Simulation summary

Cd6S5Se [P3m1, no. 156]
functional: Stillinger-Weber (force field)
GH: 39.64 GPa
isotropic Young's modulus in the Voigt–Reuss–Hill (VRH) scheme: 97.37 GPa
C11: 114.7 GPa
C12: 34.44 GPa
C13: 30.10 GPa
C33: 119.1 GPa

Ti2NbGe6 [C222], -2% biaxial strain in the (010) plane
functional: DFT-r2SCAN
electronic DOS in a window of about ±0.2 eV centered on the Fermi energy: 0.311 states/eV per atom
avg. in-plane stress (+ = tension): -7.601 GPa

Li2ZrMoO6 [R3, no. 146]
functional: SCAN
remark: doubtful: it includes the strain energy of another functional's geometry
E_form: -2.7 eV per atom

Li2NiH4 [I4/mmm, no. 139]
functional: DFT-HSE06
calculated band gap: 1.9 eV

W4S3Se5 [Cm], Cm order with 45% unlike pairs
functional: GFN1-xTB (tight binding)
V/N: 18 Å³/atom

K2NiO2 [I4/mmm], -1% biaxial strain in the (001) plane
functional: DFT-PBEsol
maximum spin magnetic moment on a single atom: 1.200 μ_B
strain energy: 0.893 meV atom⁻¹
avg. in-plane stress (+ = tension): -0.596 GPa

ferric chloride, sheet
functional: DFT-PBEsol
remark: not the ground state
maximum spin magnetic moment on a single atom: 3.895 μ_B

Pt4SiGe3 [Pm, no. 6], ε_biax = -3.6% in the (001) plane
functional: DFT-PBEsol
electronic DOS in a window of about ±0.2 eV centered on the Fermi energy: 0.477 states/eV per atom

BaNaZn2Ge2 [P-6m2, no. 187]
functional: MACE-MPA-0 (machine-learned potential)
remark: doubtful: it relaxed to a cell whose proportions differ from the given one's by over 8%
V/N: 23 Å³/atom

Zn5HgSe5Te [P3m1, no. 156]
functional: Stillinger-Weber (force field)
remark: without LO-TO splitting
highest phonon wavenumber at q = 0 (without LO–TO splitting): 327 cm^-1

SrCaTi2O6 [P4/mmm]
functional: DFT-HSE06
calculated smallest valence-to-conduction band gap at the same k-point: 3.380 eV

Pb2Ge5Si5 [P3m1, no. 156]
functional: DFT (LDA)
remark: doubtful: it includes the strain energy of another functional's geometry
E_form: 0.2 eV per atom

lead titanate [Amm2, no. 38]
functional: BLYP
V/N: 14 Å³/atom
lab value: PbTiO3 (P4mm): volume = 12.67 Å³/atom (158 K, diffraction)

Cd3Zn3S5Se [P3m1, no. 156]
functional: Stillinger-Weber (force field)
remark: without LO-TO splitting
highest phonon wavenumber at q = 0 (without LO–TO splitting): 447 cm^-1

Sn3N4 [I-43d]
functional: DFT-PBEsol
Voigt-Reuss-Hill Poisson ratio ν_VRH: 0.277
Vickers hardness (empirical model): 6.053 GPa
lab value: Sn3N4 (γ, spinel, Fd-3m): Vickers hardness = 11 GPa

GaAl2PAs2 [P3m1, no. 156], uniaxial strain ε = -1% along [0001]
functional: DFT-PBEsol
mean transverse normal strain: 0.210 %